First-principles data

Crystal & Symmetry & System & Theory & Remark & Result & measured \\
\hline
Ca4CI4 & I4/mmm & at 1.5 gigapascals & SevenNet-0 (machine-learned potential) & - & V/N 28 Å³/atom & - \\
high-temperature clinoenstatite (magnesium metasilicate) & C2/c & uniaxial strain ε = +1% along [100] & PBE & - & lattice parameter a 10.29 Å; b lattice parameter 8.805 Å; lattice parameter c 5.372 Å; calculated density 2.982 g cm⁻³; average nearest-neighbor distance 1.711 Å; minimum distance from O to its nearest neighbors 1.609 Å & unstrained MgSiO3 (enstatite, Pbca): density 3.194 g/cm³ (X-ray density) \\
body-centered cubic sodium & - & - & r²SCAN & - & electronic density of states near the Fermi level (within about 0.2 eV) 0.449 states/eV per atom; average electron speed at the Fermi level 11.11 10⁵ m/s & - \\
ordered Mo0.5W0.5STe & P-6m2 & - & PBE+D3(BJ) & - & V/N 20 Å³/atom & - \\
CuAu-ordered In0.5Ga0.5Sb & P-4m2 & shear strain of +1.8% between the [100] and [001] directions & MACE-MPA-0 (machine-learned potential) & without LO-TO splitting & ω_max(Γ) 193 cm-1 & - \\
Pb5HfMn4O15 & Cmm2 & - & r²SCAN & - & largest atomic spin magnetic moment 3.050 μ_B & - \\
tin dioxide & I-42d & - & r²SCAN+D3(BJ)-ATM & - & total (electronic + ionic) dielectric constant 5 & SnO2 (P42/mnm): static permittivity 9 (ceramic) \\
ordered ZnSe0.75Te0.25 & Pmm2 & - & LDA & - & bulk modulus K 67 GPa & - \\
PdNi3Ge4 & Pm & at 3 gigapascals & PBEsol & - & electronic density of states near the Fermi level (within about 0.2 eV) 0.332 states/eV per atom & - \\
MgCu2-type CaAl2 & - & at 2 gigapascals & PBEsol & - & V/N 20 Å³/atom & CaAl2 (Fd-3m) at ambient pressure: volume 21.49 Å³/atom (diffraction) \\
ordered Si0.5Ge0.5 & Pmna & - & MS2 & - & softest optical mode frequency at q = 0 (negative if unstable) 77.59 cm-1 & - \\
WMoC & P3m1 & -3% uniaxial strain along [1-100] & WC & - & V/N 12 Å³/atom & - \\
NbVW2 & P2/m & +2.4% uniaxial strain along [010] & SevenNet-l3i5 (machine-learned potential) & - & V/N 16 Å³/atom & - \\
PbHgSeTe & R3m & - & rSCAN & - & computed energy band gap 0.5 eV & - \\
W2CoAl5 & P4/mmm & uniaxial strain ε = +0.5% along [100] & PBE & - & magnetic moment 0.2 μ_B/atom & - \\
SrZrAl8 & C2/m & - & r²SCAN & - & enthalpy of formation -0.2 eV atom⁻¹ & - \\